First-principles data

With HSEsol, we obtain for TmPO4 (space group I41/amd) an enthalpy of formation of -3.3 eV/atom. When TmPO4 (I41/amd) is measured, the formation enthalpy is -1965 kJ/mol (powder, 298.15 K, oxide-melt solution calorimetry).
Calculations on mullite-type BiMn2O5 with vdW-DF3-opt2 (remark: in its own antiferromagnetic order) yield a magnetic moment per atom of 0.0 μB per atom.
With HSEsol, we obtain for rock-salt MnO (space group Fm-3m) a theoretical direct band gap of 3.67 eV.
Calculations on xenotime yttrium(III) phosphate with LAK yield an enthalpy of formation of -3.3 eV/atom.